Computed values

[rev-vdW-DF2] HfZrTiSe6 (Cm, no. 8): near-Fermi-level density of states (DOS, window half-width ≈ 0.2 eV) = 0.163 states/eV per atom
[PBEsol] CaAl2Te4 (I422), +1% biaxial strain in the (110) plane (remark: doubtful): directionally averaged hole effective mass (harmonic mean) = 0.461 mₑ
[PET-OMAD-S (machine-learned potential)] TaGe2 (Pnma, no. 62), +1% uniaxial strain parallel to [100]: average volume per atom = 16.6 Å³/atom; vs experiment: unstrained TaGe2 (P6222): volume = 15.79 Å³/atom (diffraction)
[WC] BaNi4InO7 (F-43m), spins tetrahedral: net spin moment = 0.00 μB per atom
[PBEsol] Cs3SbO4 (Imm2, no. 44): me* = 0.42 mₑ
[vdW-DF-cx] Ti3NbC2N2 (R3m): near-Fermi-level density of states (DOS, window half-width ≈ 0.2 eV) = 0.369 states/eV per atom
[HSE06] ordered CuAl0.5Ga0.5Se2 (I-4, no. 82): strong optical absorption onset E_onset at 10 μm⁻¹ = 3.034 eV, reflectance at 589 nm = 23.31 %, refractive index at 589 nm = 2.863, absorption index k at 589 nm = 0.103, refractive index at 193 nm = 2.484, absorption index k at 193 nm = 1.690
[r²SCAN] CoPtBr6 (C2/m), spins ferromagnetic: maximum atom-resolved spin moment = 2.569 Bohr magnetons
[r²SCAN] Ti7W5 (Cmmm, no. 65), (001) in-plane biaxial strain of +3%: distance from titanium to the furthest atom in its first coordination sphere = 3.655 Å, lattice strain Δd/d0 of the (001) planes = -2.908 %
[PBEsol] Ti8Re (I4/mmm): lowest Γ-point phonon frequency excluding acoustic modes (imaginary reported as negative) = -91.78 cm-1
[r²SCAN] HfWN2 (P-6, no. 174), (10-10) in-plane biaxial strain of -1.6%: near-Fermi-level density of states (DOS, window half-width ≈ 0.4 eV) = 0.146 states/eV per atom, E(ε) − E(0) = 11.68 meV atom⁻¹, half-trace of the in-plane stress tensor (compression negative) = -10.22 GPa
[rev-vdW-DF2] In3Al3S2Te4 (Cm, no. 8): directionally averaged hole effective mass (harmonic mean) = 0.483 mₑ